Simulation summary

According to HSE12s, ordered In₀.₅Ga₀.₅Bi (110) [No. 12] (film thickness 12.8 Å) has a calculated electronic band gap of 0.00 eV.
At the HSE06 hybrid DFT level, In2AlGa3P6 [Cm] shows a calculated electronic band gap of 1.22 eV.
At the r2SCAN+rVV10 level, an ultrathin sheet of molybdenum(IV) telluride (MoTe₂) [No. 187] (layer count 1) shows a calculated electronic band gap of 1.17 eV. Experiment gives MoTe2 (P63/mmc) an optical gap of 1.1 eV (nanostructure, 1 layer, absorption spectrum).
According to r2SCAN+rVV10, V5Cr4Zn [P4/mmm] has a calculated electronic band gap of 0.00 eV.
At the HSE06 hybrid DFT level, Tl2PdClBr3 [Amm2] shows a calculated electronic band gap of 2.04 eV.
At the HSE06 hybrid DFT level, a thin film exposing the (110) face of Nb₈Pt (thickness ~14 Å, Mo replacing the outermost Nb atoms) shows a calculated electronic band gap of 0.00 eV.
At the r2SCAN meta-GGA level, Fe₂AlSi (110) [No. 123] (film thickness 11.8 Å) shows a calculated electronic band gap of 0.00 eV.
At the HSE06 hybrid DFT level, the (0001) surface of Cu [R-3m] (12.4 Å film) shows a calculated electronic band gap of 0.00 eV. Measurements on bulk Cu (Fm-3m) find a band gap of 0 eV (a metal, no gap).
At the TM level, the (100) surface plane of bismuth orthophosphate (BiPO₄) [No. 63] (film thickness 3.5 Å) shows a calculated electronic band gap of 3.33 eV. Measurements on BiPO4 (P21/c) find an optical gap of 3.8 eV (from a Tauc plot for an indirect gap, at an unstated temperature, by diffuse reflectance, on a powder).
At the HSEsol level, Li₂Ba₂ThS₅ (010) [No. 12] (film thickness 8.4 Å) shows a calculated electronic band gap of 3.07 eV.
At the GW (G₀W₀@PBEsol) level, Mg3ZnCd6S2Te8 [P1] shows a calculated electronic band gap of 1.58 eV.
According to r2SCAN meta-GGA, TiHf₆Zr₂ [No. 38] has a calculated electronic band gap of 0.00 eV.
At the HSE06 hybrid DFT level, AuAg₂Sn (100) [No. 119] (film thickness 6.5 Å) shows a calculated electronic band gap of 0.00 eV.
At the HSE06 hybrid DFT level, Pb₃Sn₂S₂Te₃ (010) [No. 8] (film thickness 6.5 Å) shows a calculated electronic band gap of 0.72 eV.
At the HSE06 hybrid DFT level, lanthanum yttriate (LaYO₃) [No. 31] shows a calculated electronic band gap of 3.94 eV.
At the HSE06 hybrid DFT level, La₃Au₂Si₄ [No. 12] shows a calculated electronic band gap of 0.00 eV.
At the HSE06 hybrid DFT level, PdAuAg₄ (010) [No. 12] (film thickness 4.1 Å) shows a calculated electronic band gap of 0.00 eV.
At the HSE06 hybrid DFT level, CaBiO₂I (100) [No. 107] (film thickness 9.9 Å) shows a calculated electronic band gap of 1.35 eV.
At the HSE06 hybrid DFT level, lithium aluminum disulfide (LiAlS₂) [No. 160] shows a calculated electronic band gap of 3.29 eV.
According to r2SCAN0, ordered CsCaP₀.₅Sb₀.₅ [No. 99] has a calculated electronic band gap of 3.19 eV.
According to HSE06 hybrid DFT, GaBSi₄P₂ [No. 82] has a calculated electronic band gap of 0.86 eV.
At the HSE06 hybrid DFT level, TlTaSe₃ (001) [No. 62] (film thickness 7.4 Å) shows a calculated electronic band gap of 0.95 eV.
At the HSEsol level, Ba2ThCu2Se5 [C2/m] shows a calculated electronic band gap of 1.51 eV.
At the HSE06 hybrid DFT level, Ni₅In₃Sn₂ [No. 63] shows a calculated electronic band gap of 0.00 eV.
At the HSE06 hybrid DFT level, ordered Hf₀.₂₅Ti₀.₇₅Si [No. 26] shows a calculated electronic band gap of 0.00 eV.
According to HSE06 hybrid DFT, Ta₃Mo₂Fe (101) [No. 123] (film thickness 9.0 Å) has a calculated electronic band gap of 0.00 eV.
At the HSE06 hybrid DFT level, WIr₂Ga (110) [No. 123] (film thickness 4.0 Å) shows a calculated electronic band gap of 0.00 eV.
According to BLYP, the (110) surface of SnGe3 [Pmm2] (10.6 Å film, hydrogen-capped) has a calculated electronic band gap of 0.89 eV.
According to DFT-LDA, the (10-10) surface of Cd3SSe2 [P63mc] (3.7 Å film) has a calculated electronic band gap of 1.73 eV.
At the WC level, Ta₂Ti [No. 194] shows a calculated electronic band gap of 0.00 eV.
According to HISS, ScIn2N3 [P-3m1] has a calculated electronic band gap of 2.99 eV.
According to DFT-LDA, PbSrHfS4 [Cmmm] has a calculated electronic band gap of 0.66 eV.